Computed values

Compound & Symmetry & Case & Theory & Remark & Result & experimental value \\
\hline
fcc copper(111) surface & - & 16.5 Å thick film & PBEsol+D3(BJ) & doubtful: it includes the strain energy of another functional's geometry & specific surface energy 2.58 J/m2 & Cu (Fm-3m): mean surface energy 1.67 J/m² (solid-vapour, used for boundary data at 1065 C) \\
rubidium bromide(110) surface & Pm-3m & 22.4 Å thick film & DFT (LDA) & - & valence band maximum below the vacuum level 5.44 eV & - \\
InAlTl₂Se₄(100) surface & I-42m & 8.0 Å thick film & rev-vdW-DF2 & - & valence band maximum below the vacuum level 5.99 eV & - \\
Al₂Ru(110) surface & I4/mmm & 17.7 Å thick film & WC & doubtful: it includes the strain energy of another functional's geometry & specific surface energy 1.92 J/m2 & - \\
SnGeSi₂O₈ & C2 & - & DFT-PBE & - & density ρ 3.213 g/cm3; nearest-neighbor distance averaged over all atoms 1.683 angstrom; a 7.274 angstrom; b-axis length 7.257 angstrom; c lattice constant 7.353 angstrom; conventional-cell β 90.03 degrees & - \\
BeTe & F-43m & - & DFT-PBEsol & - & relative permittivity εr (electronic contribution, averaged over directions) 7.540; isotropically averaged refractive index n(λ → ∞) 2.746; Δn (ne − no) 0.000 & electronic permittivity 6.9, refractive index 2.65 (at 589 nm) \\
metallic lead & - & (0001)-oriented film, about 12 Å thick, with indium in place of the outermost lead & DFT-PBE & - & work function Φ 4.09 eV & - \\
GaIn₂Sb₃(100) surface & I-4m2 & 4.6 Å thick film & MACE-MPA-0 (machine-learned potential) & - & specific surface energy 0.34 J/m2 & - \\
α-cobalt(10-10) surface & - & 13.0 Å thick film & SevenNet-l3i5 (machine-learned potential) & - & specific surface energy 1.95 J/m2 & Co (β (HCP), P63/mmc): mean surface energy 2.1 J/m² \\
AlHgCdPd & Pm & - & DFT-PBEsol & - & density ρ 10.07 g/cm3; nearest-neighbor distance averaged over all atoms 2.639 angstrom; a 6.655 angstrom; b-axis length 3.234 angstrom; c lattice constant 6.873 angstrom; conventional-cell β 95.56 degrees & - \\
SnSi4C5 & Cm & neutral C vacancy (site 4 of 5), 30-atom cell, from the pure elements & DFT-r2SCAN & doubtful: it includes the strain energy of another functional's geometry & ΔEf 4.97 eV & - \\
SnGeSi & C2/m & (100) surface, 12.4 Å film, hydrogen-capped & DFT-PBEsol & - & γ (relative to bulk and molecular H₂) 0.451 J/m2 & - \\
SnSi₂C₃ & I-4m2 & - & DFT-HSE06 & - & calculated maximum bandgap in the neighbourhood of the Fermi energy 1.940 eV; calculated highest occupied to lowest unoccupied eigenvalue gap 1.940 eV & - \\
AlSb & F-43m & (110) surface, 10.9 Å film & DFT-HSE06 & - & valence band maximum below the vacuum level 5.29 eV & ionisation energy 5.22 eV (single crystal, (110) face, 2e+17 carriers per cm³, 300 K, p-type, photoemission threshold) \\
quartz (silicon dioxide) & P3₂21 & - & MACE-MPA-0 (machine-learned potential) & - & volume 13.4 Å3/atom & volume 12.55 Å³/atom (diffraction) \\
GaIn₄Sb₅(100) surface & Imm2 & 6.8 Å thick film & DFT-r2SCAN & doubtful: it includes the strain energy of another functional's geometry & specific surface energy 0.48 J/m2 & - \\